Calculated properties

[PET-OMAD-S (machine-learned potential)] NbWRu6Si4 (I4/mmm), +1% uniaxial strain along [001]: V/N = 13.2 Å³/atom
[DFT-PBEsol] tetragonal Sc2BiO2 (I4/mmm): bulk modulus B = 85 GPa
[DFT (r2SCAN)] orthorhombic Ba5SSe4 (Immm): lattice parameter a = 4.666 Å, cell length b = 6.607 Å, c lattice constant = 23.35 Å, crystallographic density D_x = 4.774 g/cm³, mean nearest-neighbor separation = 3.282 Å
[AM05] tetragonal CdHfN2 (I-42d): conduction-band effective mass = 0.47 m₀
[DFT (LDA)] CoAsO4 (C2/m), at 4 GPa: V/N = 9.3 Å³/atom
[DFT (r2SCAN)] orthorhombic ZnNi2V2O8 (Cmce) (remark: doubtful): conduction-band effective mass = 4.86 m₀
[r2SCAN+rVV10] rhombohedral MgCdHg3Te5 (R3m) (remark: doubtful: the gap is so narrow that the bands may be crossed or inverted): computed minimum direct band gap = 0.138 eV
[PET-OMAD-S (machine-learned potential)] monoclinic Ta2Mo2CN (Pm): bulk modulus B = 265 GPa
[PET-OMAD-S (machine-learned potential)] half-Heusler HfPtGe, +2.4% biaxial strain in (111), no Poisson relaxation: total energy per atom referenced to zero strain = 23.29 meV/atom, average in-plane stress (tensile positive) = 7.751 GPa
[DFT (r2SCAN)] Pb6HfO8 (Fm-3m) (remark: without LO-TO splitting): highest optical phonon frequency at Γ = 560 cm^-1
[HSE06+BSE] rhombohedral Na2SnTeO6 (R3), under uniaxial strain of +2% in the [0001] direction, other dimensions fixed: electron–hole binding energy of the lowest direct excitonic state = 0.876 eV, refractive index at λ = 589 nm from the Bethe–Salpeter equation = 1.903
[SG4] monoclinic Mg4CdO5 (C2/m): conduction-band effective mass = 0.30 m₀
[hybrid DFT (HSE06)] rhombohedral AuSn2 (R-3m) (remark: doubtful): formation enthalpy = -0.05 eV atom⁻¹ [measured: AuSn2 (ε, Pbca): formation enthalpy = -42.43 kJ/mol (273 K)]
[hybrid DFT (HSE06)] orthorhombic CsRbLi2Zn2O4 (C222): computed band-gap energy = 4.03 eV
[DFT-PBEsol] AgAlGeSe4 (I-4): lowest optical-branch frequency at the BZ center (negative for an imaginary mode) = 50.79 cm^-1, one-third of the trace of the high-frequency dielectric tensor = 8.835, orientation-averaged phonon thermal conductivity at 300 K = 2.452 W/mK, lattice thermal conductivity perpendicular to the c axis at 300 K = 2.351 W/mK, lattice thermal conductivity κ_L along c at 300 K = 2.653 W/mK, isotropic average of the lattice thermal conductivity tensor at 300 K in the absence of isotopic disorder = 2.478 W/mK
[PET-OMat-S (machine-learned potential)] tetragonal TiPt2Ni (I-4m2): V/N = 14.3 Å³/atom
[AFQMC] monoclinic AsSeBr (P21/m): atomization energy per atom = 2.610 eV atom⁻¹
[DFT (r2SCAN)] tetragonal Ba2OPo (P4/nmm): V/N = 33.4 Å³/atom
[DFT-PBEsol] tetragonal Mg2CdZnO4 (P-4m2), +1% uniaxial deformation along [001] (remark: without LO-TO splitting): highest optical phonon frequency at Γ = 609 cm^-1
[DFT-PBEsol] triclinic CsZnSbBr5Cl (P1): aggregate shear-wave velocity V_S = 1.118 km/s, Debye temperature from elastic wave velocities = 112.4 K
[OFR2] tetragonal SrNi2As2 (I4/mmm), +1.5% (100) biaxial strain: computed band-gap energy = 0.00 eV [measured: unstrained SrNi2As2 (I4/mmm): band gap = 0 eV (a metal, no gap)]
[HSE06+D3(BJ)] PCl2Br (P1), on the lattice of AsCl2Br (remark: without LO-TO splitting): highest optical phonon frequency at Γ = 482 cm^-1
[DFT (LDA)] SrTaIr2Al (I-4m2), on the lattice of SrHfIr2Al: density of states within about 0.2 eV of the Fermi energy = 0.757 states/eV per atom
[DFT-PBEsol] Al3BP3As (Pmm2), -1% biaxial strain in the (001) plane (remark: without LO-TO splitting): highest optical phonon frequency at Γ = 649 cm^-1
[WC] MgYCuZn (F-43m): density of states within about 0.2 eV of the Fermi energy = 0.555 states/eV per atom, mean Fermi velocity ⟨v_F⟩ = 5.205 10⁵ m/s
[WC] monoclinic Y2Ag2Te3Se (Cm) (remark: doubtful: it includes the strain energy of another functional's geometry): enthalpy of mixing ΔH_mix from the P-421m end members YAgSe2 and YAgTe2 = 4.538 meV/atom
[DFT-PBEsol] Sr2AlGeP (P21/m): formation enthalpy = -0.77 eV atom⁻¹
[r2SCAN+rVV10] rhombohedral GaSb3STe5 (R3m), 4 GPa (remark: without LO-TO splitting): highest optical phonon frequency at Γ = 228 cm^-1
[DD-r2SCANH] monoclinic Sr5MgS6 (C2/m), +2.4% uniaxial deformation along [010]: computed minimum direct band gap = 4.796 eV
[hybrid DFT (HSE06)] orthorhombic Nb4AsP3 (Pmm2), -4.5% (001) biaxial strain: density of states within about 0.2 eV of the Fermi energy = 0.105 states/eV per atom, total energy per atom referenced to zero strain = 81.43 meV/atom, average in-plane stress (tensile positive) = -18.55 GPa
[HISS] tetragonal Cs2CrF5 (P4/mmm): bulk modulus B = 26 GPa
[rMS-RPBEl] orthorhombic Sr2Au3Si (Pmm2): density of states within about 0.2 eV of the Fermi energy = 0.509 states/eV per atom